DFT results

According to GGA-PBE, AuFeV₂O₇ [C2, no. 5] (ε_biax = +1% in the (001) plane) has a highest spin magnetic moment among all atomic sites of 3.924 Bohr magnetons, a strain energy per atom of 0.662 meV atom⁻¹ and an average in-plane normal stress (+ tensile, − compressive) of 1.026 GPa.

At the DFT-LDA level, Ti₃VO₈ [Cm, no. 8] (ε_biax = -1% in the (001) plane) shows a highest spin magnetic moment among all atomic sites of 0.956 Bohr magnetons.

At the PBE+U level, Na₅EuNbAs₄ [Cc, no. 9] shows a highest spin magnetic moment among all atomic sites of 6.740 Bohr magnetons.

At the r²SCAN level, CoZnV2O7 [C2] shows a highest spin magnetic moment among all atomic sites of 2.630 Bohr magnetons.

At the LDA+U level, chromium(II) oxide [P4₂/mmc, no. 131] (ε_biax = +1.6% in the (001) plane) shows a highest spin magnetic moment among all atomic sites of 3.391 Bohr magnetons.

At the PBE+D3(BJ) level, chromium(II) bromide [P4₂/mnm, no. 136] shows a highest spin magnetic moment among all atomic sites of 3.690 Bohr magnetons.

According to GGA-PBE, NiAs-type manganese selenide (ε_biax = +1% in the (0001) plane) has a highest spin magnetic moment among all atomic sites of 3.958 Bohr magnetons, a strain energy per atom of 0.928 meV atom⁻¹ and an average in-plane normal stress (+ tensile, − compressive) of 1.075 GPa.

At the PBE+U level, Li₂V₆O₁₃ [C2/m, no. 12] shows a highest spin magnetic moment among all atomic sites of 1.110 Bohr magnetons.

At the PBE+U level, Gd3SbO7 [Cmcm] shows a highest spin magnetic moment among all atomic sites of 6.840 Bohr magnetons.

According to DFT-LDA, an ultrathin sheet of Mn₂AsPS₆ has a highest spin magnetic moment among all atomic sites of 1.893 Bohr magnetons.

According to GGA-PBEsol, Cs₂MnS₂ [Ibam, no. 72] (uniaxial strain ∥ [001]: -1.5%) has a highest spin magnetic moment among all atomic sites of 4.147 Bohr magnetons, a strain energy per atom of 1.076 meV atom⁻¹ and a uniaxial normal stress (compression negative) of -0.696 GPa.

According to r²SCAN, PbCd2V2O8 [R-3m] has a highest spin magnetic moment among all atomic sites of 0.000 Bohr magnetons.

According to GGA-PBE, a sheet of MnBi2Se4 has a highest spin magnetic moment among all atomic sites of 4.288 Bohr magnetons.

At the HSE level, CuCrS2 [R3m] shows a highest spin magnetic moment among all atomic sites of 3.056 Bohr magnetons. When CuCrS2 (R3m) is measured, the ordered moment is 2.37 μB (for Cr, by neutron diffraction).

At the HSE level, CdCu₃SnSiO₈ [R3m, no. 160] shows a highest spin magnetic moment among all atomic sites of 0.755 Bohr magnetons.

According to PBE+D3(BJ), Hf₂VS₆ [P-3m1, no. 164] has a highest spin magnetic moment among all atomic sites of 1.136 Bohr magnetons.